With vdW-DF-cx, we obtain for Sn (space group Pm$\bar{3}$m, No. 221) an elastic constant C$_{44}$ of 4.52 GPa and a Poisson's ratio ν$_{H}$ in the Hill approximation of 0.368. Experiment gives Sn (I41/amd) a Poisson's ratio of 0.36. With PBE, we obtain for Zr2TiSiO8 (space group Cmmm) a formation enthalpy of -2.97 eV/atom. Calculations on LaOs4Sb12 (space group Im-3) with PET-OMAD-S (machine-learned potential) yield a volume per atom of 23.7 A^3/atom. Calculations on CoNi2Al3 (space group P4/mmm) with PBEsol yield a volume per atom of 11.6 A^3/atom. With PBEsol, we obtain for Y2CoAg (space group P4/mmm) a volume per atom of 20.4 A^3/atom. With HSE06@PBE, we obtain for NaYC$_{2}$O$_{6}$ (space group C2, No. 5) (+0.8% uniaxial deformation along [100]) a computed lowest direct band-gap energy E$_{dir}$ of 6.786 eV. Calculations on BaHf2O6Sr (space group P4/mmm, no. 123) (ε_biax = -1% in the (001) plane) with HSE06@PBE yield a computed lowest direct band-gap energy E$_{dir}$ of 5.652 eV. With LDA, we obtain for Pt$_{3}$PdSi$_{4}$ (space group Pm, No. 6) (+2.4% biaxial strain parallel to (100)) a D(E) averaged from about 0.2 eV below to about 0.2 eV above E$_{F}$ of 0.258 states/eV per atom. Calculations on AuInS$_{2}$ (space group P3m1, No. 156) with PBEsol yield a formation enthalpy of -0.23 eV/atom. With r2SCAN, we obtain for rutile (TiO$_{2}$) a volume per atom of 10.4 A^3/atom. In experiments on it, the volume is 10.39 Å³/atom (300 K, diffraction). With LDA, we obtain for Co$_{2}$FeTl (space group Fm$\bar{3}$m, No. 225) (keeping the Co$_{2}$FeAl lattice) a computed energy gap of 0.00 eV. With PBE, we obtain for FeCo$_{2}$Pd (space group Pmm2, No. 25) a computed energy gap of 0.00 eV. With PBEsol, we obtain for GeSiO4 (space group C2221) (-0.5% biaxial strain in the (010) plane) a largest Si–ligand distance in the first coordination shell of 1.630 Å and a strain perpendicular to the (010) plane of 0.131 %. With rev-vdW-DF2, we obtain for Hg$_{2}$Sb$_{2}$O$_{5}$ (space group P$\bar{3}$m1, No. 164) a D(E) averaged from about 0.2 eV below to about 0.2 eV above E$_{F}$ of 0.187 states/eV per atom. With PBE, we obtain for Cs$_{2}$FeGaS$_{4}$ (space group C2, No. 5) a max. atomic spin moment m$_{s}$ of 3.350 μB. With PBEsol, we obtain for Ti$_{2}$AlN MAX phase (+1% biaxial strain parallel to (10$\bar{1}$0)) a volume per atom of 13.1 A^3/atom.